DFT results

We ran r2SCAN+U on BaNiO2 (No. 63) and found that its pressure coefficient of the band gap dE_g/dP is -46.3 meV/GPa, its calculated V(dE_g/dV) is 3.89 eV, its calculated direct band gap deformation potential ∂Eg,dir/∂ln V is 3.89 eV and its K is 84.0 GPa.
When finnemanite (Pb5As3O9Cl) is calculated with r²SCAN, the pressure coefficient of the band gap dE_g/dP is -66.5 meV/GPa, the calculated V(dE_g/dV) is 2.75 eV, the calculated direct band gap deformation potential ∂Eg,dir/∂ln V is 1.61 eV and the K is 41.3 GPa.
We ran r²SCAN on tysonite-type bismuth fluoride and found that its pressure coefficient of the band gap dE_g/dP is 26.2 meV/GPa, its calculated V(dE_g/dV) is -3.22 eV, its calculated direct band gap deformation potential ∂Eg,dir/∂ln V is -3.50 eV and its K is 123 GPa.
When Mg5(BO3)3F (No. 62) is calculated with r²SCAN, the pressure coefficient of the band gap dE_g/dP is 68.3 meV/GPa, the calculated V(dE_g/dV) is -8.98 eV, the calculated direct band gap deformation potential ∂Eg,dir/∂ln V is -8.58 eV and the K is 132 GPa.
When Ca5Al2P6 (No. 55) is calculated with r²SCAN, the pressure coefficient of the band gap dE_g/dP is -6.3 meV/GPa, the calculated V(dE_g/dV) is 0.40 eV, the calculated direct band gap deformation potential ∂Eg,dir/∂ln V is 0.43 eV and the K is 62.7 GPa.
We ran r2SCAN+rVV10 on TlEuPS4 (No. 62) and found that its pressure coefficient of the band gap dE_g/dP is -43.6 meV/GPa, its calculated V(dE_g/dV) is 1.23 eV, its calculated direct band gap deformation potential ∂Eg,dir/∂ln V is 1.25 eV, its fractional change in magnetic moment per fractional change in volume is 0.04 and its K is 28.1 GPa.
We ran r2SCAN+U on pyrite-type nickel(II) fluoride and found that its pressure coefficient of the band gap dE_g/dP is -2.5 meV/GPa, its calculated V(dE_g/dV) is 0.35 eV, its calculated direct band gap deformation potential ∂Eg,dir/∂ln V is 0.28 eV, its fractional change in magnetic moment per fractional change in volume is 0.04 and its K is 140 GPa. In the lab, NiF2 (P42/mnm) shows a bulk modulus of 119.7 GPa (single crystal, Voigt-Reuss-Hill average of measured single-crystal constants).
We ran r²SCAN on LAO (No. 2) and found that its pressure coefficient of the band gap dE_g/dP is 53.5 meV/GPa, its calculated V(dE_g/dV) is -5.61 eV, its calculated direct band gap deformation potential ∂Eg,dir/∂ln V is -6.60 eV and its K is 105 GPa. As measured, LaAlO3 (rhombohedral perovskite, R-3c) has a bulk modulus of 177 GPa (XRD).
When K2Hg(BrO3)2(NO3)2 (No. 58) is calculated with r²SCAN, the pressure coefficient of the band gap dE_g/dP is 99.6 meV/GPa, the calculated V(dE_g/dV) is -2.56 eV, the calculated direct band gap deformation potential ∂Eg,dir/∂ln V is -2.36 eV and the K is 25.7 GPa.
When Sr2LaBiO6 (No. 148) is calculated with r²SCAN, the pressure coefficient of the band gap dE_g/dP is 53.4 meV/GPa, the calculated V(dE_g/dV) is -5.76 eV, the calculated direct band gap deformation potential ∂Eg,dir/∂ln V is -6.72 eV and the K is 108 GPa.
We ran r2SCAN+rVV10 on CH3Cl3Te (No. 14) and found that its pressure coefficient of the band gap dE_g/dP is 24.9 meV/GPa, its calculated V(dE_g/dV) is -0.29 eV, its calculated direct band gap deformation potential ∂Eg,dir/∂ln V is 0.17 eV and its K is 11.8 GPa.
We ran r2SCAN+rVV10 on C10H11BrO3 (No. 9) and found that its pressure coefficient of the band gap dE_g/dP is -15.6 meV/GPa, its calculated V(dE_g/dV) is 0.20 eV, its calculated direct band gap deformation potential ∂Eg,dir/∂ln V is 0.22 eV and its K is 13.1 GPa.